Simulation summary

Pb3Cd3S5Se (P1), neutral S vacancy (V_S) (site 1 of 5), 24-atom cell by DD-r²SCANH => calculated largest energy gap near the Fermi level 0.715 eV, calculated energy gap between occupied and unoccupied states 0.593 eV
alpha-SrTa2O6, Sr-site K (K_Sr), 1 in 4 by GW (G₀W₀@r²SCAN) => calculated largest energy gap near the Fermi level 3.350 eV, calculated energy gap between occupied and unoccupied states 1.178 eV; vs lab value: undoped SrTa2O6 (orthorhombic, Pnma): band gap = 4.4 eV
LiHfPtAl (F-43m), Al-site Ge (Ge_Al), 1 in 8 by DFT-HSE06 => calculated largest energy gap near the Fermi level 1.769 eV, calculated energy gap between occupied and unoccupied states 0.000 eV
La2NiGeO6 (C2/m) by r²SCANh (remark: not the ground state) => calculated largest energy gap near the Fermi level 3.846 eV, calculated energy gap between occupied and unoccupied states 3.846 eV, maximum atom-resolved spin moment 1.724 μB
BeSe, Se-site As (As_Se) in a sheet, 12.5% As by DFT-r2SCAN => calculated largest energy gap near the Fermi level 2.913 eV, calculated energy gap between occupied and unoccupied states 0.000 eV
Tl3TaS4 (I-43m) by GW (G₀W₀@r²SCAN) => calculated largest energy gap near the Fermi level 3.486 eV, calculated energy gap between occupied and unoccupied states 3.486 eV; vs lab value: optical gap = 2.6 eV (optical transmittance edge)
Cu2ZnSnS4 (I-4), Ca substituting for Sn, 1 in 4 by DFT-HSE06 => calculated largest energy gap near the Fermi level 1.211 eV, calculated energy gap between occupied and unoccupied states 0.000 eV
La2STe2 (Cmc2_1) by RS-DDH => calculated largest energy gap near the Fermi level 1.908 eV, calculated energy gap between occupied and unoccupied states 1.908 eV
ordered PbSe0.5Te0.5 (Pm) by DFT-HSE06 => calculated largest energy gap near the Fermi level 0.896 eV, calculated energy gap between occupied and unoccupied states 0.896 eV; vs lab value: PbSe0.5Te0.5 (alloy, Fm-3m): band gap = 0.3 eV (300 K, optical gap)
AgAlSiS4 (I-4), Al-site Ni (Ni_Al), 1 in 5 by DFT-r2SCAN => calculated largest energy gap near the Fermi level 2.488 eV, calculated energy gap between occupied and unoccupied states 0.480 eV
AsS2 (P2_1), S-site Ru (Ru_S) (site 8 of 8), 1 in 16 by M06-2X (remark: doubtful) => calculated largest energy gap near the Fermi level 2.874 eV, calculated energy gap between occupied and unoccupied states 2.874 eV
ordered CdS0.25Se0.25Te0.5 (I-42m), S-site Bi (Bi_S), 1 in 4 by DFT-HSE06 => calculated largest energy gap near the Fermi level 0.743 eV, calculated energy gap between occupied and unoccupied states 0.000 eV
Ag2HgSiSe2Te2 (C2), Hg-site Cu (Cu_Hg), 1 in 4 by DFT-r2SCAN => calculated largest energy gap near the Fermi level 0.438 eV, calculated energy gap between occupied and unoccupied states 0.000 eV
ordered GaTe0.125Se0.375S0.5 (Cm) by vdW-DF-C09 => calculated largest energy gap near the Fermi level 1.172 eV, calculated energy gap between occupied and unoccupied states 1.172 eV
Sr2Sn3O8 (C2/m), P substituting for O (site 2 of 3), 1 in 16 by DFT-HSE06 => calculated largest energy gap near the Fermi level 1.625 eV, calculated energy gap between occupied and unoccupied states 1.625 eV, net μ_spin per cell 1 μB, maximum atom-resolved spin moment 0.369 μB
Cd8S4SeTe3 (P1), neutral Cd vacancy (site 8 of 8), 32-atom cell by DFT-HSE06 => calculated largest energy gap near the Fermi level 1.449 eV, calculated energy gap between occupied and unoccupied states 0.000 eV